Crystal & Symmetry & Case & Functional & Remark & Result & observed \\
\hline
α-silicon nitride & P31c & - & BLYP & - & reciprocal of the direction-averaged inverse hole effective mass 1.422 m₀ & - \\
cubic perovskite PbSnO3 & Pm-3m & - & r2SCAN meta-GGA & - & atomic volume 13.5 Å^3/atom & PbSnO3 (Fd-3m): volume 15.39 Å³/atom (diffraction) \\
InGaAlSb3 (indium gallium aluminum antimonide) & P3m1 & - & DFT (PBE) & - & bulk modulus K 43 GPa & - \\
GaPb2SbO6 & P4/mmm & - & DFT (PBEsol) & - & calculated energy band gap 0.65 eV & - \\
MgS (magnesium sulfide) & P63mc & (0001) in-plane biaxial strain of -2% & DFT (PBEsol) & - & strain component in the direction normal to (0001) 1.723 % & - \\
Li-Ag-Bi compound Li2AgBi & Fm-3m & - & DFT (PBEsol) & - & density of states within about 0.2 eV of the Fermi energy 0.298 states/eV per atom; avg. Fermi velocity vF 7.658 10⁵ m/s & - \\
Hf5TaN6 & P2/m & - & r2SCAN meta-GGA & - & density of states within about 0.4 eV of the Fermi energy 0.294 states/eV per atom & - \\
Sr2TiMnO6 & Fm-3m & +1.2% biaxial strain in the (001) plane & DFT-LDA & - & calculated density 5.584 g/cm^3; mean distance to the closest neighbouring atom 2.041 angstrom; minimum first-shell coordination distance d_min of Ti 1.913 angstrom; distance from titanium to the furthest atom in its first coordination sphere 1.953 angstrom; strain component in the direction normal to (001) -0.720 % & - \\
polar orthorhombic zirconia & - & (100) in-plane biaxial strain of +3% & DFT (PBE) & without LO-TO splitting & top zone-centre optical mode 657 1/cm & unstrained ZrO2 (monoclinic, P21/c): highest zone-centre phonon 757 cm⁻¹ (highest Raman-active mode, Raman spectroscopy) \\
GeSn3O4 & - & sheet & r2SCAN meta-GGA & - & calculated minimum direct band gap 3.269 eV & - \\
HfSi3O8 & C2 & at a pressure of 9 GPa & DFT (PBEsol) & - & atomic volume 9.5 Å^3/atom & - \\
Zn2SnO4 & Pbam & +1% biaxial strain in the (001) plane, other dimensions held & r2SCAN meta-GGA & - & electron effective mass 0.20 m₀ & unstrained Zn2SnO4 (Fd-3m): electron mass 0.23 m_e \\
Tl2Cu2SnS4 (thallium copper tin sulfide) & Ibam & - & DFT (PBEsol) & - & unit-cell edge length a 5.212 angstrom; lattice parameter b 11.32 angstrom; unit-cell edge length c 13.36 angstrom; calculated density 6.596 g/cm^3; mean distance to the closest neighbouring atom 2.499 angstrom & a = 5.379, b = 11.268, c = 13.413 Å (175 K, diffraction, on the paper's own axes) \\
Sr2ZrNbO6 (strontium zirconium niobium oxide) & P4/mmm & at a pressure of 8 GPa & revPBE & - & atomic volume 13.6 Å^3/atom & - \\
Al3Ga3As5Sb & P3m1 & +2% biaxial strain parallel to (0001), zero out-of-plane strain & GFN1-xTB (tight binding) & - & lowest optical-branch frequency at the BZ center (negative for an imaginary mode) 27.82 1/cm & - \\
inverse Heusler CoTi2Si & - & +2% biaxial strain parallel to (001), zero out-of-plane strain & r2SCAN meta-GGA & - & magnetization M 0.75 μ_B/atom & - \\